anatase-type ZrO2 (space group I41/amd) (+1.5% biaxial strain in the (001) plane) was studied in PET-OMat-S (machine-learned potential), where its mean atomic volume equals 14.8 Å³/atom. Experiment gives unstrained ZrO2 (P21/c) a volume of 11.73 Å³/atom (298 K, diffraction).